DFT results

1. 4H-CSi (P63mc, #186): DFT-PBE lowest zone-center optical phonon frequency (negative if imaginary) 190.7 1/cm, ⟨ε_∞⟩ 7.101 [measured: electronic permittivity = 6.56 (4-layer polytype, in the basal plane, long-wavelength limit of Cauchy fit to measured indices)]
2. 1T-HfS2 (P-3m1, #164), (0001) in-plane biaxial strain of +0.5%: DFT (LDA) lowest zone-center optical phonon frequency (negative if imaginary) 153.7 1/cm
3. NbSe8W3 (P-6m2, #187): GFN1-xTB (tight binding) lowest zone-center optical phonon frequency (negative if imaginary) 12.11 1/cm
4. Ge4MnSe2Te3 (I4mm, #107): PET-OMat-S (machine-learned potential) lowest zone-center optical phonon frequency (negative if imaginary) -97.08 1/cm
5. Cu3IrZr4 (P4/mmm, #123): RPBE lowest zone-center optical phonon frequency (negative if imaginary) 20.80 1/cm
6. ordered Cd0.25Hg0.75Se (P-43m, #215), (001) in-plane biaxial strain of -0.5%: DFT-PBEsol lowest zone-center optical phonon frequency (negative if imaginary) 15.80 1/cm
7. Al2GaInP4 (P3m1, #156): GFN1-xTB (tight binding) lowest zone-center optical phonon frequency (negative if imaginary) 48.20 1/cm
8. GaAlAsSb (R3m), +0.8% biaxial strain in the (0001) plane: DFT-PBE lowest zone-center optical phonon frequency (negative if imaginary) 56.12 1/cm
9. wurtzite GaSb (P63mc, #186), (0001) in-plane biaxial strain of -0.5%: DFT (r2SCAN) lowest zone-center optical phonon frequency (negative if imaginary) 42.48 1/cm
10. Bi2FeO6Ru (C2/m, #12): PET-OMat-S (machine-learned potential) lowest zone-center optical phonon frequency (negative if imaginary) -242.8 1/cm
11. IrMn3Mo3Pt (Pm, #6): PET-OMat-S (machine-learned potential) lowest zone-center optical phonon frequency (negative if imaginary) 86.79 1/cm
12. 1T-NbSe2 (P-3m1), -3% biaxial strain in the (0001) plane: PBE+D3(BJ) lowest zone-center optical phonon frequency (negative if imaginary) 151.7 1/cm
13. INaSiSr2 (P4mm, #99), under uniaxial strain of +2% in the [001] direction, other dimensions fixed: DFT (r2SCAN) lowest zone-center optical phonon frequency (negative if imaginary) 45.42 1/cm
14. CsAlSiO4 (P63): SevenNet-l3i5 (machine-learned potential) lowest zone-center optical phonon frequency (negative if imaginary) 63.82 1/cm
15. rock-salt BrNa, [001] axis strained uniaxially by +1%: SevenNet-0 (machine-learned potential) lowest zone-center optical phonon frequency (negative if imaginary) 108.2 1/cm
16. In4SSe2Te (P3m1, #156): MACE-MPA-0+D3(BJ) (machine-learned potential) lowest zone-center optical phonon frequency (negative if imaginary) 15.53 1/cm
17. CdCl2, sheet, uniaxially strained in-plane by +2%, normal to a shortest lattice vector: SevenNet-0+D3(BJ) (machine-learned potential) lowest zone-center optical phonon frequency (negative if imaginary) 109.4 1/cm
18. ordered ZnS0.5Se0.5 (P3m1, #156): CHGNet 0.3.0+D3(BJ) (machine-learned potential) lowest zone-center optical phonon frequency (negative if imaginary) 20.05 1/cm
19. Zn2STe (R3m), +0.75% uniaxial strain along [0001]: DFT-PBE lowest zone-center optical phonon frequency (negative if imaginary) 53.75 1/cm
20. CdO3Zn2 (P63mc, #186), [0001] axis strained uniaxially by +0.8%: DFT (r2SCAN) lowest zone-center optical phonon frequency (negative if imaginary) 28.13 1/cm
21. CuCr4AlTe8 (F-43m): DFT-PBE lowest zone-center optical phonon frequency (negative if imaginary) 69.02 1/cm
22. BaInSi2Zr (Cmmm, #65): PET-OMat-S (machine-learned potential) lowest zone-center optical phonon frequency (negative if imaginary) 29.95 1/cm
23. InBNP (P3m1): DFT (LDA) lowest zone-center optical phonon frequency (negative if imaginary) 128.6 1/cm
24. Cd4S5TeZn2 (P3m1, #156), at a pressure of 2 GPa: Stillinger-Weber (force field) lowest zone-center optical phonon frequency (negative if imaginary) 42.28 1/cm